DFT results

Ba2CdP2 (space group Ibam)
functional: PBE
calculated band gap: 0.86 eV

potassium hexachlorohafnate (K2HfCl6) (space group I4/m)
functional: HSE06
calculated band gap: 5.54 eV

RbIO3 (space group R3m)
functional: HSE06
calculated band gap: 3.79 eV
experiment: band gap 4.0 eV (powder)

TiTaNb (space group Fmm2)
functional: r2SCAN
calculated band gap: 0.00 eV

AlSbO3 (space group R-3)
functional: HSE06
calculated band gap: 3.86 eV

CsPF6 (space group Pa-3)
functional: an optimally tuned hybrid with spin-orbit coupling
calculated band gap: 14.51 eV

Pd6GeSbP (space group P-6)
functional: r2SCAN
calculated band gap: 0.00 eV

EuAu2In (space group Fm-3m)
functional: PBE
calculated band gap: 0.00 eV

NaTl2InF6 (space group Fm-3m)
functional: HSE06
calculated band gap: 5.60 eV

Zr3Pt3Sb4 (space group I-43d)
functional: HSE06
calculated band gap: 1.09 eV

K2RuTaO6 (space group P4/mmm)
functional: r2SCAN
calculated band gap: 0.21 eV

BePtTe3 (space group R-3)
functional: r2SCAN+rVV10
calculated band gap: 0.00 eV